Simulation summary

## cristobalite-type boron arsenate (I-4, #82), biaxially strained by +1% in the (110) plane
DFT (LDA) results
volume: 11.1 Å³ per atom
experiment: unstrained BAsO4 (I-4): volume = 11.26 Å³/atom (diffraction)

## ZrTiC2 (Pmmn, #59)
DFT-PBE results
remark: doubtful: it includes the strain energy of another functional's geometry
formation energy: -0.84 eV per atom

## SnS (tin monosulfide) (R3m, #160)
HSEsol results
remark: doubtful: the gap is so narrow that the bands may be crossed or inverted
calculated band gap: 0.09 eV
experiment: SnS (orthorhombic (GeS-type, Pnma)): band gap = 1.09 eV (single crystal, 300 K, optical absorption)

## zinc-blende cadmium sulfide
DFT-PBE results
electron effective mass: 0.12 electron masses
experiment: CdS (P63mc): electron mass = 0.2 m_e (300 K)

## HfTi2SiO8 (Pmmm, #47)
mBJ results
calculated smallest direct gap: 2.489 eV

## Ga5ScN6 (Cm, #8), same cell size and shape as Ga5AlN6
DFT-PBEsol results
calculated band gap: 2.43 eV

## GaAlO3 (Cm, #8)
PBE+D3 results
calculated smallest direct gap: 3.129 eV
experiment: GaAlO3 (alloy, R-3c): band gap = 6.45 eV (film, XPS energy-loss onset)

## Fe3P2O10 (C2/m, #12), uniaxial strain ∥ [100]: +2%, transverse dimensions constant
BLYP results
density of states within about 0.4 eV of the Fermi level: 0.304 states/eV per atom
spin polarisation near the Fermi level: -33.94 %
largest spin moment on one atom: 3.846 μB

## LiICl2 (R-3m, #166), pressure: 1.5 GPa
PBE+D3(BJ) results
volume: 27.6 Å³ per atom

## CoNiCu (I4mm, #107), biaxially strained by -2% in the (100) plane
DFT-PBEsol results
remark: doubtful
energy relative to the unstrained cell: 11.16 meV/atom

## PtPd3SiGe3 (Pm, #6)
MS2 results
density of states within about 0.2 eV of the Fermi level: 0.256 states/eV per atom

## Sn3GeSi2N8 (Pm)
DFT-PBEsol results
shortest distance from N to its first shell of neighbours: 1.732 Å
longest distance from N to its first shell of neighbours: 2.025 Å